Calculated properties

1. monoclinic O32PdSn8Zn15 (C2/m): HSEsol computed band gap 1.54 eV
2. triclinic Cs16F42H4La8ORb8 (P1): DFT-HSE06 computed band gap 4.47 eV
3. trigonal Ho3Li4ScTe8 (P3m1): r²SCAN+rVV10 (remark: 4f levels left out) computed band gap 1.37 eV
4. triclinic CdIn32S31Sn8 (P1): HSEsol computed band gap 1.26 eV
5. tetragonal ordered Mg0.5Cd0.5Te (I-42d): DFT-HSE06 computed band gap 2.45 eV
6. CsGaSe2-mC64 (C2/c): an optimally tuned hybrid with spin-orbit coupling computed band gap 3.62 eV
7. orthorhombic Be3S2Se (Pmc21): DFT-HSE06 computed band gap 3.83 eV
8. triclinic AsGe (P-1): DFT-HSE06 computed band gap 1.87 eV; vs observed: AsGe (monoclinic layered, C2/m): band gap 0.8 eV (single crystal, 77 K, scanning tunnelling spectroscopy)
9. rhombohedral Fe7InS32Sc15Sr (R3m): DFT-r2SCAN computed band gap 0.53 eV
10. Ca3V12O29(BO3) (P1): DFT-HSE06 computed band gap 2.51 eV
11. Cu2Hg3BeAl2Te8 (P-4): DFT-HSE06 computed band gap 1.42 eV
12. cubic KO3RbSn2 (P213): DFT-HSE06 computed band gap 1.93 eV